DFT results

## Cu6LiPt (No. 123)
r2SCAN meta-GGA results
ρ_calc: 10.17 g cm⁻³
formation energy ΔE_cp relative to the most competing phases: 17 meV atom⁻¹
cohesive energy (E_coh): 3.97 eV per atom
D(E_F): 0.24 per eV per atom

## CdInBr3 (Pnma)
r²SCAN+rVV10 results
theoretical E_P at the smallest direct gap: 0.09 eV

## Pb(N3)Br (Pnma)
r2SCAN meta-GGA results
total (electronic + ionic) dielectric constant: 39.0

## BrCu2Sr2 (No. 187)
r2SCAN meta-GGA results
net magnetic moment μ: 0.00 Bohr magnetons per atom

## Be(N3)Cl (Pmma)
r2SCAN meta-GGA results
electronic contribution to the dielectric constant: 2.98

## O3SnTl2 (No. 62)
HSE06 hybrid DFT results
theoretical VBM–CBM gap: 2.21 eV

## Bi2InNaO6 (No. 146)
r2SCAN meta-GGA results
ρ_calc: 7.75 g cm⁻³
cohesive energy (E_coh): 3.90 eV per atom

## HfLi2N2 (No. 164), temperature: 300
Boltzmann equation in PET-MAD, on a structure that the potential relaxed and DFT didn't results
coherence fraction κ_C/κ_L at 300 K (MLIP, BTE): 2 %
MLIP-BTE ratio of four-phonon to total scattering for heat-conducting modes at T = 300 K: 7 %
Λ at κ_cum/κ_L = 0.5 (MLP-based phonon BTE, 300 K): 36.1 nm

## Lu2RuTl (No. 123)
isotropic Eliashberg theory in PBEsol results
superconducting transition temperature from isotropic Eliashberg theory: 0.0 K

## Mg2Ni3Si (No. 166)
r2SCAN meta-GGA results
electrical resistivity due to phonon scattering at 300 K in the direction of highest conductivity, calculated with r²SCAN: 6.93 uOhm cm
ρ_max/ρ_min over crystal directions in r2SCAN: 3.49
phonon contribution to the resistivity at 77 K (Ziman formula, r2SCAN meta-GGA): 1.40 uOhm cm
temperature coefficient of resistivity (TCR) due to electron-phonon scattering at 300 K, calculated with r2SCAN: 0.39 % per K
τ_Drude (300 K, r2SCAN): 25.8 fs
r2SCAN plasma frequency: 3.79 eV

## BaSi6 (No. 12)
r²SCAN+rVV10 results
average volume per atom: 22.1 Å3/atom
measured: BaSi6 (Cmcm): volume = 19.84 Å³/atom (293 K, diffraction)

## NaNbSe2 (No. 194)
r2SCAN meta-GGA results
largest principal effective mass of holes: 0.94 mₑ
energy separation to the next band at the valence band maximum: 0.86 eV
closest approach in energy of the next band to the lowest conduction band in the vicinity of the CBM: 0.56 eV
minimum splitting between the top two valence bands near the VBM: 0.54 eV

## La5Sc3O12 (P-1)
HSE06 hybrid DFT results
theoretical direct band gap: 5.68 eV

## B3LaN4 (No. 187)
r2SCAN meta-GGA results
net magnetic moment μ: 0.00 Bohr magnetons per atom

## AgBiRb2 (No. 63)
r²SCAN+rVV10 results
net magnetic moment μ: 0.00 Bohr magnetons per atom

## In2ZnZr (No. 123)
DFT (PBEsol) results
resistivity ρ at 300 K: 8.4 uOhm cm

## AlNaO8S2 (No. 12)
HSE06 hybrid DFT results
theoretical direct band gap: 8.05 eV

## BeO4Rh2 (No. 227)
DD-r²SCANH with spin-orbit coupling results
theoretical VBM–CBM gap: 2.90 eV

## Ba2YNbO6 (Fm-3m)
r2SCAN meta-GGA results
electron band mass: 0.76 mₑ

## Al2GeS4 (P-3m1)
HSE06 hybrid DFT results
theoretical direct band gap: 2.64 eV

## BeNaP (No. 129)
r2SCAN meta-GGA results
remark: without LO-TO splitting
highest Γ-point phonon frequency: 600 cm^-1

## B10C2KNa (No. 107), gap: G0W0, wavelength: 1550, thickness: 500
G0W0@r²SCAN results
one-shot GW gap E_g to which the spectrum is adjusted: 2.24 eV

## Cu3Ga10Tl2 (No. 139)
DFT (PBEsol) results
average volume per atom: 18.2 Å3/atom

## BaB2C6 (Fmm2)
r2SCAN meta-GGA results
net magnetic moment μ: 0.00 Bohr magnetons per atom

## CaHg2 (No. 191)
r²SCAN, for the best-conducting or the mean polarisation results
lowest plasmon resonance energy (max-conductivity or avg. polarization): 2.24 eV

## C4PrW4 (No. 87)
PET-OMat results
isochore slope dP/dT at 300 K computed with a machine-learned force field: 3.35 MPa/K

## LiMn2NiO6 (No. 146)
r²SCAN+U results
largest site-resolved magnetic moment: 2.54 μ_B
μ_0M_s: 0.00 T
energy of the lowest non-ferromagnetic order relative to the ferromagnetic state: -3 meV per magnetic atom

## LiPb (No. 166)
r²SCAN+rVV10 results
ρ_calc: 8.10 g cm⁻³
cohesive energy (E_coh): 2.67 eV per atom
D(E_F): 0.172 per eV per atom

## L21 InPd2Sc
r2SCAN meta-GGA results
heat of formation: -0.88 eV per atom

## As2Cu3Rb3 (No. 166)
r2SCAN meta-GGA results
clamped-ion permittivity ε_∞ computed with the r2SCAN functional: 6.50

## Li2MgS4Si (No. 31)
time-dependent r²SCAN results
main EELS peak energy (TDDFT): 18.0 eV

## K2P2Zr (No. 72)
r²SCAN+rVV10 results
theoretical direct band gap: 1.10 eV